HgCdS2 (P63mc) by PET-OMat-S+D3(BJ) (machine-learned potential) -> V/N 25.6 Å3/atom
tetragonal TlS (I4/mcm) by PET-OMat-S (machine-learned potential) -> V/N 27.7 Å3/atom [experimental value: volume = 25.76 Å³/atom (diffraction)]
Si3Ge (P-4m2) by DFT-PBE -> V/N 21.2 Å3/atom
ZrMo2O8 (zirconium molybdate) (P-3m1) by SevenNet-0+D3(BJ) (machine-learned potential) -> V/N 16.1 Å3/atom [experimental value: ZrMo2O8 (C2/c): volume = 13.00 Å³/atom (diffraction)]